formula & space group & system & theory & calculated energy gap [eV] & experiment \\
\hline
V4Ni2P3 & - & (010) film, about 10 Å thick ({10-10} on the underlying hexagonal axes), with W for the outermost V & HSE06 & 0.00 & - \\
Ga₄S₃Te₃ & Cm & freestanding sheet, 1 layer & HSE06+D3(BJ) & 0.00 & - \\
GdNbO4 & C2/c & (110) surface, 14.4 Å film & HSEsol & 4.94 & bulk GdNbO4 (monoclinic fergusonite, C2/c): band gap 4.93 eV (powder, UV-vis diffuse reflectance) \\
Ag2CdSiS2Se2 & Fmm2 & - & PBEsol & 0.47 & - \\
HfZr2AlN & Cmcm & - & r2SCAN+D3(BJ)-ATM & 0.00 & - \\
kullerudite (nickel diselenide) & - & (100)-oriented surface, 4.8 Å film & MS-PBEl & 0.00 & - \\
hafnium tin germanide (Hf₆Sn₂Ge) & - & (101̄0) thin film, about 13 Å thick (on the ordered crystal's own axes), with Zn for the outermost Sn & HSE06 & 0.00 & - \\
lanthanum rhodium antimonide (LaRhSb₂) & P4/nmm & (101)-oriented surface, 12.0 Å film & HSE06 & 0.00 & - \\
AgAs₃Ge₂ & Cc & - & vdW-DF-cx & 0.00 & - \\
Ta-W compound TaW & R3 & - & HSE06 & 0.00 & - \\
Zr-Rh-Au compound ZrRhAu & I4mm & - & HSE06 & 0.00 & - \\
rubidium nickel bromide (Rb₂NiBr₅) & I4mm & (100)-oriented surface, 14.9 Å film & HSE06 & 1.09 & - \\